DFT results

[r2SCAN meta-GGA] Be7SiN6 (R-3m), NM calculation: average volume per atom = 7.3 Å³/atom
[PBEsol with the coupling to phonons] CaIr3BeB (P-6m2): γ = 7.51 mJ/(mol K²)
[r2SCAN meta-GGA] ScTiB2C (R3m): average volume per atom = 10.2 Å³/atom
[r2SCAN meta-GGA] Ti3N2H (P-3m1): average volume per atom = 9.4 Å³/atom
[HSE06 hybrid DFT] delta-lithium metaaluminate: formation energy per atom = -2.80 eV/atom [expt.: LiAlO2 (P41212): formation enthalpy = -3.08 eV/atom (298 K, Kubaschewski's thermochemical tables)]
[r2SCAN meta-GGA] ThTiO4 (I41/a): mass per unit volume = 7.27 g cm⁻³, energy of cohesion = 7.41 eV/atom
[DFT (PBEsol)] Y2PSe (I41/amd): PBEsol (∂P/∂T)_V at 300 K = 2.55 MPa/K, magnitude of (∂P/∂T)_V at 300 K from PBEsol = 2.55 MPa/K
[r²SCAN+rVV10] PdTl2 (I4/mcm): mass per unit volume = 12.98 g cm⁻³, formation energy with respect to competing phases = -5 meV/atom, energy of cohesion = 3.23 eV/atom, Fermi-level density of states = 0.40 per eV per atom
[r2SCAN meta-GGA] Zr3Mo2Si3B (P63/mcm): average volume per atom = 15.5 Å³/atom
[an independent-particle absorption spectrum (r²SCAN+D4, shifted to HSE06's gap)] NbS2Br2 (C2/m): absorption onset (α = 1 μm⁻¹) = 2.86 eV, IPA optical dielectric constant = 5.93, polarization anisotropy of the absorption onset = 0.51 eV, computed absorption onset relative to the band gap = 0.49 eV
[anisotropic Eliashberg theory in r²SCAN] Li2CuSi2 (I41/amd): Tc (anisotropic Eliashberg, r2SCAN) = 0.0 K
[r²SCAN+rVV10] Ba2GeS (Pnma): magnetic moment = 0.00 Bohr magnetons per atom